formula & space group & system & expt. & method & remark & result \\
\hline
tetragonal Ba$_3$Zr$_3$Sn$_2$C$_2$ & P$\bar{4}$m2, #115 & - & - & PBE+rVV10L & doubtful: it includes the strain energy of another functional's geometry & E$_{form}$ 0.01 eV atom⁻¹ \\
monoclinic ScInSi$_2$O$_7$ & C2, #5 & +2% biaxial strain in the (010) plane & - & DFT (PBEsol) & - & lattice parameter along the a axis 6.702 Å; unit-cell edge length b 8.399 Å; cell length c 4.811 Å; ρ 4.122 g cm⁻³; mean NN distance 1.727 Å; shortest center-to-vertex distance in the Si coordination polyhedron 1.633 Å \\
Ba2SrTi3O9 & Pm & -2.4% biaxial strain in the (001) plane & - & r2SCAN meta-GGA & - & electron band mass 0.65 mₑ \\
Ga2B2N3As & P-6m2 & - & - & rev-vdW-DF2 & - & ρ 4.093 g cm⁻³; mean NN distance 1.815 Å; lattice parameter along the a axis 3.144 Å; cell length c 13.17 Å; mean distance d$_{avg}$ of the 3 nearest atoms from the Ga site 1.815 Å \\
FeNi & P4/mmm & on the lattice of FePd & - & SevenNet-l3i5 (machine-learned potential) & without LO-TO splitting & ω$_{max}$(Γ) 55 cm⁻¹ \\
Ta & Im-3m & - & bulk modulus = 194 GPa (bcc, ultrasonic measurement) & revPBE & - & B$_0$ 198 GPa \\
SnGeSe2 & Pmn21 & -2.25% biaxial strain in the (010) plane & - & rev-vdW-DF2 & - & energy difference ΔE with respect to the unstrained lattice 7.636 meV/atom; direction-averaged in-plane stress σ$_{ip}$ (positive for tension) -2.165 GPa \\
tetragonal Ga$_2$S$_2$Te & I4$_1$md, #109 & - & - & r2SCAN meta-GGA & doubtful & hole effective mass m$_h$* harmonically averaged over directions 1.703 mₑ \\
trigonal Ta$_3$W$_3$Al$_2$C$_4$ & P$\bar{3}$m1, #164 & - & - & PET-OMat-S (machine-learned potential) & - & E$_{form}$ -0.27 eV atom⁻¹ \\
AgCu4Al5 & C2/m & +2.4% uniaxial strain along [010] & - & r2SCAN meta-GGA & - & maximum first-shell bond length around silver 2.719 Å; avg. transverse strain ε$_T$ -0.713 % \\
rhombohedral Mn$_2$ZrTiO$_6$ & R3, #146 & +3.6% biaxial strain in the (0001) plane & - & rigid-ion Morse (force field) & not the ground state & energy difference ΔE with respect to the unstrained lattice 25.05 meV/atom; direction-averaged in-plane stress σ$_{ip}$ (positive for tension) 9.098 GPa \\
C & - & sheet, +1.2% biaxial strain in its plane & - & r2SCAN meta-GGA & doubtful & work function 4.38 eV \\